- ZnHg2Cu3 in No. 164: GGA-PBEsol average volume per atom 14.7 Å³/atom
- BaSrPdAl in No. 160: HSE average volume per atom 37.1 Å³/atom
- In2GeS in No. 166: r²SCAN average volume per atom 22.5 Å³/atom
- CdZnSSe in R3m: r²SCAN average volume per atom 24.0 Å³/atom
- CdAl4As4S in R3m, +0.5% biaxial strain in the (10-10) plane: r²SCAN average volume per atom 23.4 Å³/atom
- ScO2 in No. 2: r²SCAN average volume per atom 10.9 Å³/atom
- CaBiO2I in No. 63: MACE-MPA-0 (machine-learned potential) average volume per atom 22.2 Å³/atom
- MgV2I6 in No. 12: r2SCAN+D3(BJ) average volume per atom 33.0 Å³/atom
- Cu2HgGeTeS2Se in No. 8: PET-MAD-S 1.6 (machine-learned potential) average volume per atom 22.8 Å³/atom
- BaAg2SnTe4 in I222: HISS average volume per atom 34.8 Å³/atom
- ScNi4In in No. 216: N12 average volume per atom 13.2 Å³/atom
- MnRhTe in F-43m: GGA-PBEsol average volume per atom 18.5 Å³/atom
- Ti4TaV3Mn2 in No. 38, +2% uniaxial strain along [100]: r²SCAN average volume per atom 14.6 Å³/atom
- Mo2N in No. 166: AM05 average volume per atom 11.8 Å³/atom [observed: Mo2N (I41/amd): volume 11.76 Å³/atom (diffraction)]
- Cd6Zn2SSe7 in No. 156: GGA-PBEsol average volume per atom 26.2 Å³/atom
- GdCuOSe in No. 129, +0.75% uniaxial strain along [100]: r²SCAN average volume per atom 16.7 Å³/atom
- MoPt4 in No. 87: mBEEF average volume per atom 14.6 Å³/atom
- Zr2RuRh in No. 225: MS-PBEl average volume per atom 17.5 Å³/atom
- chalcopyrite AgAlS2 in I-42d: DFT-LDA average volume per atom 20.1 Å³/atom [observed: volume 20.80 Å³/atom (diffraction)]
- ZnV2O6 in No. 38, +2% biaxial strain in the (001) plane: GGA-PBEsol average volume per atom 15.1 Å³/atom [observed: unstrained ZnV2O6 (C2): volume 11.07 Å³/atom (diffraction)]
- Ti4C in No. 141: SOGGA average volume per atom 13.9 Å³/atom
- Sc6Ni2PdZn3 in No. 65: PET-OMat-S (machine-learned potential) average volume per atom 17.7 Å³/atom
- Rb2K2Sr3CaP4 in Fmm2: r2SCAN+D3(BJ) average volume per atom 34.8 Å³/atom
- In5P2As2Sb in Cm, +1.6% uniaxial strain along [100]: GGA-PBEsol average volume per atom 28.4 Å³/atom